Calculated properties

At the DFT (PBE) level, SrPbSi2O6 in P4/mmm shows a min. optical phonon freq. at Γ (imag. as negative) of 110.1 cm-1.

According to DFT (PBE), AgSe$_2$Tl in #156 has a min. optical phonon freq. at Γ (imag. as negative) of 25.68 cm-1.

At the DFT (PBE) level, AlB2P2Sb in P3m1 (at 5 GPa) shows a volume change of -4.423 %.

In the lab, ZrO2 (monoclinic, P21/c) at ambient pressure shows a highest zone-centre phonon of 757 cm⁻¹ (highest Raman-active mode, Raman spectroscopy). According to DFT (PBE), cubic ZrO2 in Fm-3m (at 12 GPa) (remark: without LO-TO splitting) has a highest optical phonon frequency at Γ of 585 cm-1.

At the PET-OMat-S (machine-learned potential) level, In$_5$N$_6$Sc in #157 shows an average volume per atom of 15.8 Å^3/atom.

According to HSE06@PBE, Al$_7$As$_6$Ga$_2$P$_3$ in #8 (-4.5% uniaxial strain parallel to [100]) has a calculated lowest direct bandgap of 2.307 eV.

At the DFT-LDA level, TiTaSnS6 in P3m1 (at 4 GPa) shows a density of states N(E) averaged over approximately E$_F$ ± 0.2 eV of 0.270 states/eV per atom.

According to EAM (force field), Ti$_2$W$_5$ in #69 (+1% uniaxial strain parallel to [100]) has an average volume per atom of 16.4 Å^3/atom.

According to HSE03, BaO$_9$Sr$_2$Ti$_3$ in #123 (ε$_{biax}$ = +0.8% in the (001) plane) has a calculated lowest direct bandgap of 3.154 eV.

At the r2SCAN meta-GGA level, a 2D slab of Sb$_2$SeTe$_2$ shows an ionization potential of 5.18 eV.

At the PET-MAD-S 1.6 (machine-learned potential) level, LuNi2Si2 in I4/mmm (-2% biaxial strain in the (001) plane) shows an average volume per atom of 13.9 Å^3/atom.

At the DFT (PBE) level, Ag$_2$CoSn in #225 (remark: doubtful: the run may have ended in a false, metastable or unconverged electronic or spin state) shows a density of states N(E) averaged over approximately E$_F$ ± 0.2 eV of 0.798 states/eV per atom, an average v$_F$ of 3.419 10⁵ m/s, a spin polarization near the Fermi level of -62.57 % and a maximum spin magnetic moment on a single atom of 1.588 μ_B.

At the PBE+U level, GdIr4Cu2Zn6 in Immm shows a lattice parameter along the a axis of 5.567 Å, a cell parameter along the b axis of 8.494 Å and a cell length c of 8.625 Å.

Experiment gives AlTaO4 (C2/m) a volume of 11.73 Å³/atom (diffraction). At the SevenNet-l3i5 (machine-learned potential) level, aluminum tantalate (AlTaO$_4$) in #115 shows an average volume per atom of 10.1 Å^3/atom.

At the DFT (PBEsol) level, Ni$_3$O$_8$Pb$_2$Zr$_2$ in #139 shows an average volume per atom of 13.8 Å^3/atom.

When unstrained Cu (Fm-3m) is measured, the volume is 11.81 Å³/atom (diffraction). According to DFT (PBE), hcp Cu in P63/mmc (+2% uniaxial strain along [11-20]) has an average volume per atom of 12.1 Å^3/atom.

At the DFT (PBE) level, In3O4 in Fd-3m (remark: without LO-TO splitting) shows a highest optical phonon frequency at Γ of 436 cm-1.

At the PBE0 level, HfO$_8$TiZr$_2$ in #115 shows a calculated bandgap energy of 4.55 eV.

At the HSE06@PBE level, strontium lanthanum gallate (SrLaGaO$_4$) in #107 (ε$_{biax}$ = -1.5% in the (100) plane) shows a calculated bandgap energy of 5.21 eV.

Experiment gives BN (hexagonal (layered), P63/mmc) a smallest direct gap of 6.42 eV (film, 300 K, photocurrent excitation spectroscopy). According to DFT-LDA, w-boron nitride in #186 has a calculated lowest direct bandgap of 8.285 eV.

At the DFT (PBE) level, Sr2MgWO6 in I4/m (at 20 GPa) (remark: doubtful) shows a directional harmonic mean hole mass ⟨1/m$_h$*⟩⁻¹ of 1.867 m0.

At the PBE+U level, BaCuGdSe$_3$ in #63 shows a maximum spin magnetic moment on a single atom of 6.870 μ_B.

At the DFT (PBE) level, Li$_2$NbO$_6$Ta in #146 (ε$_{biax}$ = +2% in the (0001) plane) shows a lattice parameter along the a axis of 5.355 Å, a cell length c of 14.38 Å, a theoretical density of 5.351 g cm⁻³, an average nearest-neighbour interatomic distance of 1.980 Å, a minimum distance from Nb to its nearest neighbors of 1.910 Å and a longest Nb–X distance (X = first-shell neighbor) of 2.152 Å.

According to DFT (PBE), Mg2Au3Zn in R-3m has a ΔH$_f$ of -0.38 eV/atom.

At the MACE-MPA-0+D3(BJ) (machine-learned potential) level, Y4S5O in Cm shows a B$_0$ of 75 GPa.

According to WC, BiMnSn in #69 has a magnetization M of 1.02 μB per atom.

Experimentally, unstrained Ba2O6TiZr (alloy, Pm-3m) has a band gap of 3.3 eV (diffuse reflectance). According to rVV10, Ba$_2$O$_6$TiZr in #25 (constrained to the Pb$_2$ZrTiO$_6$ lattice) has a calculated bandgap energy of 2.47 eV.

At the vdW-DF level, AgScO2 in I41/amd shows a min. optical phonon freq. at Γ (imag. as negative) of -159.9 cm-1.

At the DFT (PBEsol) level, AgNi3Al4 in P4/mmm shows a density of states N(E) averaged over approximately E$_F$ ± 0.2 eV of 0.326 states/eV per atom.

Experimentally, SiO2 (P3221) has a formation enthalpy of -910.9 kJ/mol, or -3.147 eV/atom (low quartz (α-quartz), 298 K). At the DFT-LDA level, low quartz (silica) shows a ΔH$_f$ of -3.12 eV/atom.

At the WC level, Ga$_2$STe in #166 shows a density of states N(E) averaged over approximately E$_F$ ± 0.2 eV of 0.457 states/eV per atom and an average v$_F$ of 8.058 10⁵ m/s.

At the r2SCAN meta-GGA level, LiSc2Ga2 in P4/mbm (-1.2% biaxial strain in the (100) plane) shows an average volume per atom of 19.0 Å^3/atom.